AlNbO4 [P-1] / HSE06@PBE / calculated lowest direct band-gap energy E_dir 4.862 eV
SnGeSi [Cm] / DFT-PBEsol / heat of formation 0.07 eV atom⁻¹
InSm₃N [Pm3̄m], under uniaxial strain of +1.5% in the [001] direction, other dimensions fixed / PET-OMat-S (machine-learned potential) / energy difference ΔE with respect to the unstrained lattice 2.605 meV atom⁻¹ / uniaxial tensile stress (negative in compression) 2.223 GPa
AgPt₂IrMo₄ [Pmm2] / MACE-MPA-0 (machine-learned potential) / atomic volume 15.4 Å^3/atom
Fe3CoNi [R3m], at 1.5 GPa / DFT-PBEsol / volume change -1.038 %
ZrHfSe₄ [P2₁/m], -3% [100] uniaxial strain / HSE06@PBE / calculated band-gap energy 1.52 eV
TaDyO₄ [P2/c] / DFT-PBE / Dy-site bond length averaged over the 8 nearest neighbours 2.406 angstrom
In₂PtLi [Fm3̄m] / DFT-PBEsol / atomic volume 17.2 Å^3/atom
V₂TiHfO₈ [Cm], -1.2% biaxial strain parallel to (010) / DFT-PBEsol / calculated band-gap energy 0.00 eV
LaSc2FeO6 [R32] / DFT-PBE / atomic volume 12.8 Å^3/atom
CdI2-type PdTe₂, 1.5 GPa / DFT-r2SCAN / atomic volume 24.4 Å^3/atom [measured: PdTe2 (P-3m1) at ambient pressure: volume = 23.90 Å³/atom (113 K, diffraction)]
chalcopyrite GaCuSe₂ [I4̄2d], +1% [110] uniaxial strain / HSEsol / calculated band-gap energy 1.24 eV [measured: unstrained GaCuSe2 (chalcopyrite, I-42d): band gap = 1.68 eV (300 K)]
Zn₃CdMg₂O₆ [P3m1], +2% biaxial strain in (112̄0), no Poisson relaxation / PBEsol+D3 / calculated lowest direct band-gap energy E_dir 1.222 eV
NbHgSeS₂, sheet / LAK / ionization potential 6.28 eV
Hf₃GeO₈ [P4̄3m], +1% biaxial strain parallel to (111) / DFT-PBE / electron effective mass 1.47 m0
CdI2-type HfS₂, +0.8% biaxial strain parallel to (0001) / GW (G₀W₀@LDA) / calculated lowest direct band-gap energy E_dir 2.861 eV